* fcc Au, (111) surface, film 7.1 angstroms in thickness: revPBE+D3(BJ) (remark: doubtful) density of states N(E) averaged over approximately E_F ± 0.2 eV 0.312 states/eV per atom
* KSbSe₂ (P2/c), (001) surface, film 6.3 angstroms in thickness: HSE06@PBE computed energy band gap 1.70 eV
* cubic SnO₂ (Pa3̄): HSE03 computed energy band gap 1.79 eV [experimental value: SnO2 (P42/mnm): band gap 3.5 eV (n-type electrode)]
* WMoGe2Si2 (C2/m), (110) surface, 12.2 Å film: rev-vdW-DF2 density of states N(E) averaged over approximately E_F ± 0.2 eV 0.469 states/eV per atom
* Mg₆SeSTe₄ (C2/m): GGA-PBEsol crystal density 4.538 g/cm^3, avg. NN distance r_NN 2.757 Å, lattice constant a 7.002 Å, lattice parameter b 12.18 Å, lattice constant c 6.998 Å, cell angle beta (conventional cell) 109.8 °
* SnPb₄Se₃Te₂ (R3m), (112̄0) surface, film 8.9 angstroms in thickness: PBE+rVV10L ionization potential (IP) 4.74 eV
* NiTiSi₂ (Pmn2₁), (100) surface, film 9.5 angstroms in thickness: WC (remark: doubtful: it includes the strain energy of another functional's geometry) surface energy per unit area 1.56 J/m^2
* TiZrLaNaO₆ (P2/m): r²SCAN electron effective mass m* 0.77 m_e
* SnLiMg (F4̄3m), (110) surface, film 6.7 angstroms in thickness: GGA-PBEsol density of states N(E) averaged over approximately E_F ± 0.2 eV 0.642 states/eV per atom
* W2C (Pbcn): GGA-PBEsol lattice constant a 4.716 Å, lattice parameter b 6.040 Å, lattice constant c 5.181 Å [experimental value: a = 4.719, b = 6.017, c = 5.181 Å (single crystal, single-crystal X-ray diffraction, on the paper's own axes)]
* ordered Si₂.₅Ge₁.₅C (I4̄m2): PET-OMAD-S (machine-learned potential) K_0 112 GPa
* BaI₂ (Pnma): LDA static relative permittivity 10.7
* rucklidgeite (PbBi2Te4) (R-3m), sheet, 2 layers: LAK ionization potential (IP) 5.12 eV
* PAsO₄ (Pnma), Si atom occupying a P lattice site (SiP), substitution level 1/8: r2SCAN+rVV10 total magnetic moment per cell 1 Bohr magnetons, largest local magnetic moment (spin contribution) 0.603 Bohr magnetons
* SnZnMgO₄ (Imma), Al atom occupying a Sn lattice site (AlSn), substitution level 1/4: GGA-PBEsol lattice constant a 5.998 Å, lattice parameter b 6.042 Å, lattice constant c 8.531 Å, doped-site bond distance d_avg, averaged over the 4 nearest neighbours 1.821 Å, volume change per atom -3.376 %
* MoGeSi (I4mm), (100) surface, film 6.6 angstroms in thickness: PET-MAD-S 1.6 (machine-learned potential) surface energy per unit area 2.36 J/m^2
* Sb2Te3, sheet, under -2% of biaxial strain in its plane: r2SCAN+D3(BJ) ionization potential (IP) 4.93 eV
* InH₂F (P4/mmm), S atom occupying a F lattice site (SF), substitution level 1/8: r²SCAN density of states N(E) averaged over approximately E_F ± 0.4 eV 0.107 states/eV per atom
* Sc2InAlN4 (P2/m), neutral In vacancy, 32-atom cell, from the pure elements: r²SCAN ΔE_f 5.10 eV
* Al₂GaTi₃ (P2/m), (001) surface, film 13.9 angstroms in thickness: LDA (remark: doubtful: it includes the strain energy of another functional's geometry) surface energy per unit area 1.97 J/m^2
* Mo2SSeTe2 (P3m1), Fe substituting for Mo (next to 3 S and 3 Te), 1 in 8: PBE0 total magnetic moment per cell 2 Bohr magnetons, largest local magnetic moment (spin contribution) 3.181 Bohr magnetons
* GeSSe (P3m1), 2D sheet, layer number N = 1: HSE (remark: doubtful) ionization potential (IP) 6.08 eV
* ReMnS₄ (P1̄), 2D sheet, layer number N = 1: MACE-MPA-0+D3(BJ) (machine-learned potential) enthalpy of formation -0.51 eV/atom
* ZnNaSb (P4/nmm): GGA-PBEsol enthalpy of formation -0.28 eV/atom
* PbSn₃Se₄ (Pm3̄m), neutral Se-on-Pb antisite (SePb), calculated in a cell of 32 atoms: GGA-PBEsol computed gap between the highest occupied and lowest unoccupied levels 0.000 eV
* Ni₃CoSi₈ (Cmmm), As atom occupying a Si lattice site (AsSi) (next to 2 Co, 2 Ni and 6 Si), 12.5% As doping: AM05 density of states N(E) averaged over approximately E_F ± 0.4 eV 0.288 states/eV per atom
* PdFe (P6̄m2): MACE-MPA-0 (machine-learned potential) c44 48.23 GPa, Hill-averaged Poisson ratio 0.338, aggregate compressional wave velocity V_P 5.081 km s⁻¹, shear sound speed (polycrystalline) 2.514 km s⁻¹, Θ_D (elastic) 347.7 K
* GaCuOS (P3m1), (112̄0) surface, film 5.2 angstroms in thickness: PBEsol+D3(BJ) density of states N(E) averaged over approximately E_F ± 0.2 eV 0.197 states/eV per atom
* zinc-blende BiIn, (110) surface, film 7.1 angstroms in thickness: LDA WF 4.47 eV
* ordered W₀.₆Mo₀.₄Si₂ (C2/m), (100) surface, film 8.3 angstroms in thickness: LDA (VWN) computed energy band gap 0.00 eV
* GeSi5N8 (Pm), neutral Ge-on-Si antisite (site 4 of 5), 28-atom cell: HSE06@PBE computed largest gap near E_F 5.526 eV, computed gap between the highest occupied and lowest unoccupied levels 5.526 eV
* NiFe₂NO (I4mm), (110) surface, film 7.9 angstroms in thickness: LDA WF 4.71 eV